Computed values

brookite TiO₂, ε = -1.5% along [010], all other strain components zero
functional: PBE
mean nearest-neighbour distance: 1.882 angstrom
shortest Ti–X distance (X in the first shell): 1.863 angstrom
maximum first-shell bond length around titanium: 2.076 angstrom

SrLaGaO4 in I4mm, +2% uniaxial strain along [110], other dimensions held
functional: LDA
remark: doubtful
reciprocal of the direction-averaged inverse hole effective mass: 2.285 m_0

Si₂GeO₆ in #21, biaxial ε∥ = +2.25%, (001) plane
functional: rigid-ion Morse (force field)
cell volume per atom: 15 Å³/atom

La₃NiMnO₈ in #63
functional: PBE+U
lattice constant a: 5.950 angstrom
unit-cell edge length b: 17.59 angstrom
c lattice constant: 7.515 angstrom

NiCuSn₃ in #156
functional: PET-OMat-S (machine-learned potential)
remark: without LO-TO splitting
top zone-centre optical mode: 173 cm^-1

Li₂TaNbO₆ in #148, biaxial ε∥ = +4.5%, (0001) plane
functional: PBEsol
remark: doubtful
reciprocal of the direction-averaged inverse hole effective mass: 2.145 m_0

CdVO₃ in #63, initial space group Cmc21
functional: r2SCAN
E_form: -2.1 eV per atom

ordered Mg₀.₅Cd₀.₅Se in #156, biaxial ε∥ = +1.5%, (112̄0) plane
functional: HSE06
calculated minimum direct energy gap: 2.126 eV

Li₂FeRh₂C₂ in #55
functional: PBE
lattice constant a: 5.956 angstrom
unit-cell edge length b: 8.681 angstrom
c lattice constant: 2.692 angstrom

KCdCO₃F in #187
functional: r²SCAN+rVV10
calculated minimum direct energy gap: 2.578 eV
experimental value: optical gap = 5.11 eV (powder, diffuse reflectance)

LaYO₃ in #156, in the unit cell of LaScO₃
functional: PBE
frequency of the lowest Γ-point optical mode (negative values denote imaginary frequencies): 124.2 cm^-1

Na2TaO3 in C2/m
functional: r2SCAN
E_form: -2.4 eV per atom